Simulation summary

compound & symmetry & system & experiment & functional & remark & result \\
\hline
ordered W$_{0.5}$Mo$_{0.5}$S$_{1.5}$Te$_{0.5}$ & #156 & neutral V$_{Te}$ center (next to 3 Mo), 36-site supercell & - & HSE06 & - & computed widest gap near the Fermi level 0.294 eV; computed gap between filled and empty levels 0.294 eV \\
SnPbSTe & Cm & (010) surface, 6.6 Å film & - & WC & - & computed smallest direct gap 0.737 eV \\
Pt2Al3 & P-3m1 & In substituting for Al (11-fold site), 1 in 18 & - & PW91 & - & density of states within about 0.4 eV of the Fermi level 0.193 states/eV per atom \\
α-cristobalite silicon dioxide(100) slab & - & 10.1 Å thick & SiO2 (phase not stated): mean surface energy 0.287 J/m² (surface free energy in vacuo) & PBE & doubtful: it includes the strain energy of another functional's geometry & surface energy 1.92 J/m² \\
BaCuSbF & P4/nmm & (100) surface, 9.0 Å film & - & r2SCAN & - & work function 3.90 eV \\
hexagonal La2O3 & P-3m1 & (0001) surface, 12.1 Å film & - & vdW-DF2 & - & surface energy 0.85 J/m² \\
Ag1 Cl2 Li1 & #160 & Te$_{Cl}$ center (next to 1 Ag and 3 Li), on 1 of 14 sublattice sites & - & PBEsol & - & lattice constant a 4.032 Å; mean distance from the doped site to its 4 nearest neighbours 2.739 Å; change in volume per atom 2.077 % \\
HfZrO4 & I-4m2 & (100) surface, 8.0 Å film & - & HSE06@PBE & - & computed band gap 5.92 eV \\
HfN & P63/mmc & (10-10) surface, 5.4 Å film & - & PBEsol & - & mean distance to the nearest neighbour 2.160 Å; distance between the film's outermost nuclei 3.986 Å; shortest distance between two atoms 2.140 Å \\
ordered Ga$_{0.6}$Al$_{0.4}$P & #8 & neutral Al$_{Ga}$ center (site 1 of 3), 30-site supercell & - & PBEsol & - & mean outward shift of the defect site's first shell of neighbours 0.006 Å; largest shift of a host atom 0.007 Å \\
Au2 Sc1(001) slab & #139 & 4.4 Å thick & - & WC & doubtful: it includes the strain energy of another functional's geometry & surface energy 1.78 J/m² \\
CuS2 & Pnnm & - & CuS2 (P21): volume 15.46 Å³/atom (293 K, diffraction) & PBE & - & volume 16.7 Å³ per atom \\